Computed values

PET-OMat-S (machine-learned potential) run on Al2AsSb (P-4m2), lattice fixed to that of Ga2AsSb (remark: without LO-TO splitting) finished: top zone-centre optical mode = 347 cm^-1
MACE-MPA-0 (machine-learned potential) run on NbO6Zr2 (P-3m1) (remark: without LO-TO splitting) finished: top zone-centre optical mode = 549 cm^-1
r²SCAN run on Cd2MgSeTe2 (P3m1) (remark: without LO-TO splitting) finished: top zone-centre optical mode = 296 cm^-1
LDA run on platinum disulfide (P-3m1), under biaxial strain of +2% in the (0001) plane, other dimensions fixed (remark: without LO-TO splitting) finished: top zone-centre optical mode = 338 cm^-1; vs observed: PtS2 (P-3m1): highest zone-centre phonon = 343 cm⁻¹ (film, Raman)
r²SCAN run on rhombohedral K2Sn2O3 (R-3m) (remark: without LO-TO splitting) finished: top zone-centre optical mode = 720 cm^-1
optB88-vdW run on 3R-molybdenum ditelluride (remark: without LO-TO splitting) finished: top zone-centre optical mode = 275 cm^-1; vs observed: MoTe2 (P63/mmc): highest zone-centre phonon = 290 cm⁻¹ (micro-Raman)
PET-OMat-S (machine-learned potential) run on NbScSi2 (Amm2) (remark: without LO-TO splitting) finished: top zone-centre optical mode = 362 cm^-1
GGA-PBEsol run on h-ScN (P63/mmc) (remark: without LO-TO splitting) finished: top zone-centre optical mode = 502 cm^-1; vs observed: ScN (Fm-3m): highest zone-centre phonon = 340.7 cm⁻¹ (film, spectroscopic ellipsometry)
LDA run on BiGeSbTe4 (R3m) (remark: without LO-TO splitting) finished: top zone-centre optical mode = 177 cm^-1
GGA-PBE run on As2Ga3P (P3m1), +0.5% equibiaxial strain in (0001) (remark: without LO-TO splitting) finished: top zone-centre optical mode = 341 cm^-1
SevenNet-0 (machine-learned potential) run on C3Hf8N3 (Cm), Cm ordering, 67% unlike pairs (remark: without LO-TO splitting) finished: top zone-centre optical mode = 625 cm^-1
GGA-PBEsol run on LiNaNb2O6 (R3), pressurized to 4.5 GPa (remark: without LO-TO splitting) finished: top zone-centre optical mode = 911 cm^-1
GFN1-xTB (tight binding) run on Al2AsP (R3m) (remark: without LO-TO splitting) finished: top zone-centre optical mode = 393 cm^-1
PBE+D3(BJ) run on tantalum diarsenide (I4/mmm) (remark: without LO-TO splitting) finished: top zone-centre optical mode = 226 cm^-1; vs observed: TaAs2 (C2/m): highest zone-centre phonon = 286 cm⁻¹ (by Raman scattering, on a single crystal)
GFN1-xTB (tight binding) run on AsIn3P2 (Imm2) (remark: without LO-TO splitting) finished: top zone-centre optical mode = 340 cm^-1
r²SCAN run on AlAs3In2 (P3m1), lattice fixed to that of In2AlSb3 (remark: without LO-TO splitting) finished: top zone-centre optical mode = 291 cm^-1